Calculated properties

Task: estimate the PET-OMat-S (machine-learned potential) result for tetragonal tantalum digermanide (TaGe₂) [#139].
Answer: volume 16.5 Å³/atom
Experimentally, TaGe2 (P6222) has a volume of 15.79 Å³/atom (diffraction).